According to r2SCAN, AlTiSe (P4/nmm) has a bulk modulus B_0 of 101 GPa.
At the SevenNet-0 (machine-learned potential) level, Nb2C (P-3m1) (+2.4% biaxial strain in (10-10), no Poisson relaxation) shows a lowest zone-center optical phonon frequency (negative if imaginary) of 163.4 1/cm.
According to PBEsol, Ir2Sc3YMg4 (Amm2) ((010) in-plane biaxial strain of -0.75%) has a volume per atom of 20.9 A^3/atom.
At the N12 level, Ir2In2Al (C2/m) shows a volume per atom of 17.4 A^3/atom.
According to SevenNet-l3i5 (machine-learned potential), Ta2Y5O12 (C2/m) has a Debye temperature derived from elastic moduli of 434.4 K.
At the r2SCAN level, Ga5As4Sb (I-4m2) shows a hole effective mass m_h* harmonically averaged over directions of 0.097 m₀.
At the PET-OMAD-S (machine-learned potential) level, NbTiK2O6 (Fm-3m) shows an aggregate compressional wave velocity V_P of 8.307 km/s, a transverse wave speed c_T in a polycrystalline solid of 4.761 km/s and a Debye temperature derived from elastic moduli of 681.5 K.
According to PET-OMat-S (machine-learned potential), Ga2InBAsP3 (Cm) has a volume per atom of 20.2 A^3/atom.
At the mBEEF level, RuCaBa2Se6 (I4/m) shows a formation energy from the elements of -1.24 eV atom⁻¹.
According to rev-vdW-DF2, Al3Ga2AgMg3 (P-62m) has a volume per atom of 18.5 A^3/atom.
At the MACE-MPA-0 (machine-learned potential) level, Nb3TiC3 (R3m) shows a lowest zone-center optical phonon frequency (negative if imaginary) of 92.25 1/cm.
According to PBEsol, Sn3Ni2Cu4Sb3 (R32) ((11-20) in-plane biaxial strain of +2%) (remark: without LO-TO splitting) has an ω_max(Γ) of 227 1/cm.
At the PBEsol level, AlTiO3 (R-3) ((0001) in-plane biaxial strain of -0.5%) shows a net magnetization of 0.20 μB per atom.
At the MACE-MPA-0 (machine-learned potential) level, La6MnZnN2 (I4/mmm) (+2.4% biaxial strain in the (110) plane, other dimensions held) shows a strain energy E_s of 10.18 meV per atom and a mean in-plane stress σ_∥ (positive = tensile) of 2.615 GPa.
According to r2SCAN, Cu3ReV4As4 (I4mm) has a volume per atom of 14.4 A^3/atom.
At the LDA level, TiAl3-type Pt3V shows a D(E) averaged from about 0.2 eV below to about 0.2 eV above E_F of 1.027 states/eV per atom, an average Fermi velocity of 2.888 10⁵ m/s, a spin polarisation in the vicinity of the Fermi level of 14.65 % and a highest spin moment of any atom of 0.294 μB. Experiment gives Pt3V (phase not stated) an ordered moment of 1 μB (for V, 1.7 K, atomically ordered).
At the r2SCAN level, 4H-Ag ((0001) in-plane biaxial strain of -1%) shows a volume per atom of 17.1 A^3/atom. As measured, unstrained Ag (P63/mmc) has a volume of 18.04 Å³/atom (diffraction).
At the HSE12s level, Ru3MoTi4 (P4/mmm) shows a D(E) averaged from about 0.2 eV below to about 0.2 eV above E_F of 0.458 states/eV per atom.
At the MS-PBEl level, Ga2Ag2SeSTe2 (P1) shows a formation energy from the elements of -0.33 eV atom⁻¹.
According to PBEsol, Ag3NaCl3Br (P4/mmm) has an aggregate compressional wave velocity V_P of 3.428 km/s, a transverse wave speed c_T in a polycrystalline solid of 1.450 km/s and a Debye temperature derived from elastic moduli of 176.2 K.
At the r2SCAN level, AlGaBAs3 (P3m1) ((0001) in-plane biaxial strain of +1.5%) shows a unit-cell edge length a of 3.865 angstrom, a lattice parameter c of 9.409 angstrom, a density of 4.532 g/cm³, an average nearest-neighbour interatomic distance of 2.283 angstrom, a distance from arsenic to the closest atom in its first coordination shell of 2.079 angstrom and a d_max from As to its first coordination shell of 2.443 angstrom.
According to r2SCAN, SnSe2 (I-42d) (using the GeSe2 cell parameters) (remark: without LO-TO splitting) has an ω_max(Γ) of 262 1/cm.
According to PBEsol, Au3W (Pmmm) (using the WPt3 cell parameters) has a D(E) averaged from about 0.2 eV below to about 0.2 eV above E_F of 0.530 states/eV per atom, an average Fermi velocity of 4.649 10⁵ m/s, a direction-averaged ω_p of 5.132 eV and a directionally averaged resistivity–mean free path product of 10.94 10⁻¹⁶ Ω m².
According to PBEsol, Pb3MgS3Se (R3m) has a hole effective mass m_h* harmonically averaged over directions of 0.180 m₀.